{"compound": "Y₃Pt₄As₄", "space_group": "Immm", "method": "DFT (r2SCAN)", "volume [Å³/atom]": 19.7}
{"compound": "Hf₂MnSe₃S₃", "space_group": "Cm", "system": "at the lattice parameters of Ti₂MnSe₃S₃", "method": "hybrid DFT (HSE06)", "net moment [μB/atom]": 0.33}
{"compound": "Mn₅Cu", "space_group": "Cmmm", "method": "DFT (PBEsol)", "density of states within about 0.4 eV of the Fermi level [states/eV per atom]": 1.113, "shear modulus (Hill average) [GPa]": 112.3, "Young's modulus (Hill average) [GPa]": 276.3, "largest spin moment on one atom [μB]": 1.852, "Poisson's ratio (Hill average)": 0.230, "longitudinal speed of sound in a polycrystal [km/s]": 6.082}
{"compound": "La₃Hg₂Sn₄", "space_group": "C2/m", "method": "PET-OMAD-S (machine-learned potential)", "volume [Å³/atom]": 28.5}
{"compound": "krypton", "space_group": "Fm3̄m", "system": "(111) in-plane biaxial strain of +2%", "method": "DD-RSH-CAM", "calculated smallest direct gap [eV]": 12.58, "measured": "unstrained Kr (solid, Fm-3m): band gap 11.61 eV"}
{"compound": "BeAu2SiTe4", "space_group": "I-42m", "method": "MACE-MPA-0 (machine-learned potential)", "lowest optical phonon at the zone centre (negative if imaginary) [cm⁻¹]": 35.89}
{"compound": "NaAg3HfTe4", "space_group": "P-43m", "system": "+2.4% uniaxial strain along [001]", "method": "DFT (LDA)", "hole mass (harmonic mean over directions) [m_e]": 0.528}
{"compound": "Ca₃GeO₅", "space_group": "P4̄3m", "system": "at the lattice parameters of Sr₃GeO₅", "method": "rSCAN", "mean electron mass [m_e]": 0.40}
{"compound": "Sc₂Fe₂CoAl", "space_group": "C2/m", "system": "(100) in-plane biaxial strain of -1%", "method": "DFT (PBEsol)", "density of states within about 0.2 eV of the Fermi level [states/eV per atom]": 0.770, "spin polarisation near the Fermi level [%]": -9.26, "largest spin moment on one atom [μB]": 1.602, "energy relative to the unstrained cell [meV/atom]": 1.759, "mean in-plane stress, positive in tension [GPa]": -1.980}
{"compound": "SrGa₂AsPO₇", "space_group": "R3", "method": "hybrid DFT (HSE06)", "calculated smallest direct gap [eV]": 5.025}
{"compound": "bismuth(III) sulfide", "space_group": "P31c", "method": "hybrid DFT (HSE06)", "volume [Å³/atom]": 26.8, "measured": "Bi2S3 (Pnma): volume 24.91 Å³/atom (diffraction)"}
{"compound": "Rb₂AuNiF₆", "space_group": "Fm3̄m", "method": "DFT (PBEsol)", "net moment [μB/atom]": 0.10}
{"compound": "Ba₂SrRuSe₆", "space_group": "R3̄", "method": "sX-LDA", "largest spin moment on one atom [μB]": 2.371}
{"compound": "MgLuNi₄", "space_group": "F4̄3m", "method": "mBEEF", "calculated band gap [eV]": 0.00}
{"compound": "WPO5", "space_group": "C2/c", "method": "hybrid DFT (HSE06)", "density of states within about 0.4 eV of the Fermi level [states/eV per atom]": 0.254}
{"compound": "SrPtZn4", "space_group": "P-6m2", "method": "TM", "volume [Å³/atom]": 17.9}